Within DFT-r2SCAN, ordered Rb1.5Na0.5BeF4 [No. 164] is found to have a unit cell dimension a of 5.722 Å and a lattice constant c of 7.452 Å. Measurements on it find a = 5.805, c = 7.556 Å (diffraction).
the calcium indium oxide Ca4In2O [No. 141] was studied in DFT-r2SCAN, where its unit cell dimension a equals 4.919 Å and its lattice constant c equals 27.62 Å.
Within DFT-HSE06, zinc-site magnesium (site 2 of 2) in zinc tin oxide Zn3Sn2O7 [No. 36] (1/12 substitution) is found to have a unit cell dimension a of 18.69 Å, a unit-cell parameter b of 5.324 Å, a lattice constant c of 5.330 Å, a ⟨dNN⟩ (dopant site, 4-fold coordination) of 2.037 Å and a relative change in mean atomic volume of -0.322 %.
Within r2SCAN+rVV10, W2SSe3 [P3m1] is found to have a unit cell dimension a of 3.266 Å and a lattice constant c of 25.97 Å.
In substituting for Ge in Ba2GeP2 [P21/c] (1 in 8) was studied in DFT-HSE06, where its unit cell dimension a equals 8.649 Å, its unit-cell parameter b equals 9.571 Å, its lattice constant c equals 7.558 Å, its ⟨dNN⟩ (dopant site, 3-fold coordination) equals 2.509 Å and its relative change in mean atomic volume equals 1.031 %.
Oxygen-site nitrogen in barium zirconium ruthenium oxide Ba2ZrRuO6 [No. 139] (1/18 substitution) was studied in DFT-r2SCAN, where its unit cell dimension a equals 5.807 Å, its lattice constant c equals 8.196 Å, its ⟨dNN⟩ (dopant site, 2-fold coordination) equals 2.020 Å and its relative change in mean atomic volume equals 0.443 %.
Within DFT-r2SCAN, aluminum-site antimony in Ru-Al compound RuAl2 [No. 70] (1/16 substitution) is found to have a unit cell dimension a of 4.734 Å, a unit-cell parameter b of 8.068 Å, a lattice constant c of 8.878 Å, a ⟨dNN⟩ (dopant site, 10-fold coordination) of 2.727 Å and a relative change in mean atomic volume of 2.798 %.
Gallium-site silicon (site 5 of 7) in Ga7As3Sb4 [No. 8] (1/21 substitution) was studied in DFT-r2SCAN, where its unit cell dimension a equals 7.284 Å, its unit-cell parameter b equals 4.219 Å, its lattice constant c equals 24.10 Å, its ⟨dNN⟩ (dopant site, 4-fold coordination) equals 2.538 Å and its relative change in mean atomic volume equals 0.275 %.
Within DFT-HSE06, RaZnPF [No. 129] is found to have a unit cell dimension a of 4.216 Å, a lattice constant c of 9.785 Å, a theoretical density of 6.518 g/cm3, a nearest-neighbor distance averaged over all atoms of 2.609 Å and a minimum distance between any two atoms of 2.521 Å.
Indium-site copper in thortveitite-type In2Ge2O7 [No. 12] (1/6 substitution) was studied in DFT-HSE06, where its unit cell dimension a equals 6.583 Å, its unit-cell parameter b equals 8.759 Å, its lattice constant c equals 4.916 Å, its ⟨dNN⟩ (dopant site, 6-fold coordination) equals 2.011 Å and its relative change in mean atomic volume equals -2.907 %.
Nitrogen-site carbon (next to 1 In and 3 Zn) in Zn3In2Ge3N8 [No. 35] (1/16 substitution) was studied in DFT-r2SCAN, where its unit cell dimension a equals 6.494 Å, its unit-cell parameter b equals 6.570 Å, its lattice constant c equals 9.482 Å, its ⟨dNN⟩ (dopant site, 4-fold coordination) equals 2.002 Å and its relative change in mean atomic volume equals 0.443 %.
the Mg-Ag-Bi compound MgAg6Bi [No. 187] was studied in DFT-r2SCAN, where its unit cell dimension a equals 6.084 Å and its lattice constant c equals 4.790 Å.